Computed values

OsSbS (P21/c, #14)
functional: r2SCAN+rVV10
formation energy from the elements: -0.35 eV atom⁻¹

Al7Fe5Er (Imm2, #44)
functional: r2SCAN
formation energy from the elements: -0.36 eV atom⁻¹

beta-SeO2
functional: r2SCAN+rVV10
formation energy from the elements: -0.75 eV atom⁻¹
experiment: SeO2 (P42/mbc): formation enthalpy = -230.1 kJ/mol (298 K)

spinel Cr2MnS4
functional: r2SCAN
formation energy from the elements: -1.12 eV atom⁻¹

In2Mg2S5 (P-3m1, #164)
functional: r2SCAN
formation energy from the elements: -1.16 eV atom⁻¹

In6PtK (P4/mmm, #123)
functional: r2SCAN
formation energy from the elements: -0.36 eV atom⁻¹

LiSb2Te4 (R-3m)
functional: r2SCAN+rVV10
formation energy from the elements: -0.32 eV atom⁻¹

Sc2GeI2 (R-3m, #166)
functional: r2SCAN+rVV10
formation energy from the elements: -1.26 eV atom⁻¹

Hf4CO (P21/c, #14)
functional: r2SCAN
formation energy from the elements: -1.30 eV atom⁻¹

TlAsF6 (R-3, #148)
functional: r2SCAN+rVV10
formation energy from the elements: -2.36 eV atom⁻¹

Hg6Th (P4/mmm, #123)
functional: r2SCAN
formation energy from the elements: -0.17 eV atom⁻¹

thiospinel Rh2CuS4
functional: r2SCAN
formation energy from the elements: -0.58 eV atom⁻¹

PbCa2O4 (Pbam, #55)
functional: r2SCAN
formation energy from the elements: -2.36 eV atom⁻¹

Cu2Y2SrO6 (I4/mmm, #139)
functional: r2SCAN+U
formation energy from the elements: -2.55 eV atom⁻¹

Sc4CaO6 (Cmcm, #63)
functional: r2SCAN
formation energy from the elements: -3.48 eV atom⁻¹

GdFeO3-type MnBiO3
functional: r2SCAN+U
formation energy from the elements: -1.68 eV atom⁻¹

InSc3Se6 (R3, #146)
functional: r2SCAN
formation energy from the elements: -1.59 eV atom⁻¹

Zr2P3S (P4mm, #99)
functional: r2SCAN
formation energy from the elements: -1.24 eV atom⁻¹

ilmenite-type TiNiO3
functional: r2SCAN
formation energy from the elements: -2.48 eV atom⁻¹
experiment: formation enthalpy = -1201 kJ/mol (298 K)

BiLuS3 (R3c, #161)
functional: r2SCAN
formation energy from the elements: -1.35 eV atom⁻¹

SnZnLa (P63/mmc, #194)
functional: r2SCAN
formation energy from the elements: -0.77 eV atom⁻¹

Er2PtAu (Pmc21)
functional: r2SCAN
formation energy from the elements: -1.22 eV atom⁻¹

defect chalcopyrite CdIn2Te4 (I-4)
functional: r2SCAN
formation energy from the elements: -0.51 eV atom⁻¹

VSeCl (I-4m2, #119)
functional: r2SCAN
formation energy from the elements: -1.27 eV atom⁻¹

beta-ZnC2O4
functional: r2SCAN
formation energy from the elements: -1.34 eV atom⁻¹
experiment: formation enthalpy = -984.7 kJ/mol (powder)

Sr2CaBN3 (P4/mmm)
functional: r2SCAN
formation energy from the elements: -1.14 eV atom⁻¹

Pd2AgSe3 (P-3m1, #164)
functional: r2SCAN
formation energy from the elements: -0.32 eV atom⁻¹

GaAg2NaF6 (P21/c, #14)
functional: r2SCAN0
formation energy from the elements: -2.39 eV atom⁻¹

Ti3Zn2O8 (P63mc, #186)
functional: r2SCANh
formation energy from the elements: -2.82 eV atom⁻¹

BeZn3S4 (R3m, #160)
functional: r2SCAN
formation energy from the elements: -1.00 eV atom⁻¹

Nb2ScO6 (P42/mnm, #136)
functional: r2SCAN
formation energy from the elements: -3.12 eV atom⁻¹

TlZr2N (P63/mmc, #194)
functional: HSE06
formation energy from the elements: -1.10 eV atom⁻¹